{"compound": "gamma-AlTi", "space_group": "P4/mmm, #123", "method": "r2SCAN0", "lattice constant a [Å]": 2.817, "lattice constant c [Å]": 4.107, "observed": "AlTi (tetragonal P4/mmm): a = 2.831, c = 4.067 Å (phase in multiphase Ta-doped Ti-Al alloy, XRD Rietveld refinement)"}
{"compound": "orthorhombic Co2Si", "method": "r2SCAN+D4", "lattice constant a [Å]": 4.833, "lattice constant b [Å]": 3.695, "lattice constant c [Å]": 6.946, "observed": "a = 4.906, b = 3.729, c = 7.09 Å (powder, Guinier X-ray diffraction, on the paper's own axes)"}
{"compound": "Br5Pb2Rb", "space_group": "I4/mcm, #140", "method": "r2SCAN0", "lattice constant a [Å]": 8.460, "lattice constant c [Å]": 14.846, "observed": "a = 8.43, c = 14.5 Å (K3_4)"}
{"compound": "half-Heusler PtSnTi", "space_group": "F-43m, #216", "method": "SCAN", "lattice constant a [Å]": 6.149, "observed": "a = 6.16 Å (diffraction)"}
{"compound": "ClO8Pb2Se2V", "space_group": "P21, #4", "method": "vdW-DF3-opt2", "lattice constant a [Å]": 8.324, "lattice constant b [Å]": 5.307, "lattice constant c [Å]": 10.647, "cell angle β [degrees]": 111.43, "observed": "a = 8.333, b = 5.317, c = 10.71 Å (single crystal, 293 K, single-crystal X-ray diffraction, on the paper's own axes)"}
{"compound": "CsCl-type AlSc", "method": "vdW-DF-cx", "lattice constant a [Å]": 3.354, "observed": "a = 3.45 Å (CsCl type, 298 K)"}
{"compound": "orthorhombic α-CCuNS", "method": "PBEsol", "lattice constant a [Å]": 6.510, "lattice constant b [Å]": 10.923, "lattice constant c [Å]": 7.081, "observed": "a = 6.662, b = 10.994, c = 7.224 Å (diffraction, on the paper's own axes)"}
{"compound": "In2Te3", "space_group": "Imm2", "method": "PBE0", "lattice constant a [Å]": 4.411, "lattice constant b [Å]": 13.318, "lattice constant c [Å]": 6.336}
{"compound": "GeIn2Li2S6", "space_group": "Cc, #9", "method": "vdW-DF-cx", "lattice constant a [Å]": 12.173, "lattice constant b [Å]": 7.084, "lattice constant c [Å]": 12.147, "cell angle β [degrees]": 110.34, "observed": "a = 12.165, b = 7.084, c = 12.131 Å (single crystal, 296 K, single-crystal diffraction, on the paper's own axes)"}
{"compound": "BiO(IO3)", "space_group": "Pca21", "method": "r2SCAN", "lattice constant a [Å]": 5.662, "lattice constant b [Å]": 11.128, "lattice constant c [Å]": 5.741, "observed": "a = 5.658, b = 11.039, c = 5.748 Å (296 K, diffraction, on the paper's own axes)"}
{"compound": "rhombohedral AgO3Ta", "space_group": "R3c, #161", "method": "B3LYP", "lattice constant a [Å]": 5.586, "lattice constant c [Å]": 13.915, "observed": "a = 5.528, c = 13.716 Å (trigonal)"}
{"compound": "Rh2O3", "space_group": "R-3c", "method": "vdW-DF2", "lattice constant a [Å]": 5.319, "lattice constant c [Å]": 14.272, "observed": "a = 5.108, c = 13.87 Å (corundum, low-temperature modification)"}
{"compound": "La3LuSe6", "space_group": "Pnnm, #58", "method": "LDA", "lattice constant a [Å]": 14.400, "lattice constant b [Å]": 17.294, "lattice constant c [Å]": 4.097, "observed": "a = 14.62, b = 17.574, c = 4.154 Å (single crystal, 193 K, single-crystal X-ray diffraction, on the paper's own axes)"}
{"compound": "bixbyite In2O3", "space_group": "Ia-3, #206", "method": "optB88-vdW", "lattice constant a [Å]": 10.248, "observed": "a = 10.14 Å (cubic)"}
{"compound": "B6Ca", "space_group": "Pm-3m, #221", "method": "RPBE", "lattice constant a [Å]": 4.179, "observed": "a = 4.151 Å"}
{"compound": "C15 Fe2Lu", "method": "r2SCAN", "lattice constant a [Å]": 7.214, "observed": "a = 7.215 Å (MgCu2 type)"}
{"compound": "CoGa3", "space_group": "P42/mnm, #136", "method": "OFR2", "lattice constant a [Å]": 6.162, "lattice constant c [Å]": 6.377, "observed": "a = 6.26, c = 6.26 Å (diffraction)"}
{"compound": "K3GdF6", "space_group": "P21/c", "method": "r2SCAN", "lattice constant a [Å]": 6.335, "lattice constant b [Å]": 6.612, "lattice constant c [Å]": 10.871, "cell angle β [degrees]": 124.03, "observed": "a = 6.376, b = 6.592 Å (single crystal, single-crystal X-ray diffraction, on the paper's own axes)"}
{"compound": "CeOs4P12", "space_group": "Im-3", "method": "rev-vdW-DF2", "lattice constant a [Å]": 8.106, "observed": "a = 8.063 Å (X-ray diffraction)"}
{"compound": "Ag5CsTe3", "space_group": "P42/mnm, #136", "method": "MS2", "lattice constant a [Å]": 14.591, "lattice constant c [Å]": 4.506, "observed": "a = 14.67, c = 4.6 Å"}
{"compound": "calciotantite (CaO11Ta4)", "method": "HSE06", "lattice constant a [Å]": 6.204, "lattice constant c [Å]": 12.262, "observed": "a = 6.213, c = 12.265 Å (diffraction)"}
{"compound": "Ba2GdNbO6", "space_group": "I4/m, #87", "method": "PBEsol", "lattice constant a [Å]": 5.940, "lattice constant c [Å]": 8.520, "observed": "a = 5.996, c = 8.515 Å (powder, 295 K, combined synchrotron X-ray and neutron Rietveld refinement)"}
{"compound": "Ti5Ge3", "space_group": "P63/mcm", "method": "rev-vdW-DF2", "lattice constant a [Å]": 7.540, "lattice constant c [Å]": 5.178, "observed": "a = 7.552, c = 5.234 Å (Mn5Si3 type (D8_8), X-ray diffraction)"}
{"compound": "löllingite-type As2Ru", "method": "vdW-DF-cx", "lattice constant a [Å]": 5.438, "lattice constant b [Å]": 6.183, "lattice constant c [Å]": 2.973, "observed": "a = 5.41, b = 6.17 Å (on the paper's own axes)"}